crystal, symmetry, system, method, remark, theoretical bandgap [eV], experiment
ordered Rb2Se0.5Te0.5, R-3m, -, DFT-HSE06, -, 2.55, -
Sr2ZnO2I2, C2/m, -, MGGAC, -, 4.56, -
GaAl2B2P5, R3m, -, DFT (LDA), -, 0.69, -
TiTe2, P6_3mc, "biaxial ε∥ = +1.5%, (0001) plane", v2-sregTM, -, 0.00, "unstrained TiTe2 (P-3m1): band gap = 0 eV (metallic, no gap)"
NbRhSn, F-43m, uniaxial [111] strain of +0.75%, GW (G0W0@HSE06), -, 1.05, -
TiSi3C4, P3m1, -, HISS, -, 1.91, -
LuScCF2, C2/m, -, HSE06+D3(BJ), -, 1.69, -
H4NF, P6_3mc, 6 GPa, DFT-HSE06, -, 8.20, -
MoPdGe, P-62m, -, DFT (LDA), -, 0.00, -
PtAl4, R-3m, -, r²SCAN-L, -, 0.00, -
CuPt-ordered Ga0.5Al0.5As, -, -, DFT-r2SCAN, -, 1.33, -
MgZn2Se2Te, Cm, -, DFT-PBEsol, -, 1.38, -
ordered Sr0.5Ca0.5O2, C2/m, -, DFT-r2SCAN, -, 2.92, -
K2NbF4, I4/mmm, -, DFT-HSE06, doubtful: it relaxed to a cell whose proportions differ from the given one's by over 8%, 0.00, -
BaCuGa3, I4mm, -, DFT (LDA), -, 0.00, -
MgAu2Se4, I4_1/a, -, PBEsol0, -, 1.39, -
Ge2IBr3, P-3m1, -, DFT-HSE06, -, 2.70, -
CaCdHgF6, Imm2, -, DD-PBE0, -, 6.75, -
Mg2C, Fm-3m, +3% biaxial strain in the (001) plane, DFT-HSE06, -, 1.21, -
CrPdNi4, F-43m, -, HSEsol, not the ground state, 0.00, -
Ba2SrZr3O9, P3m1, -, DSH, -, 6.01, -
TaTiMoP3, R3, -, DFT-HSE06, -, 0.00, -
NiGaAl, F-43m, -, DFT-HSE06, -, 0.00, -
GaMoO4F, P4/nmm, -, DD-RSH-CAM, -, 6.58, -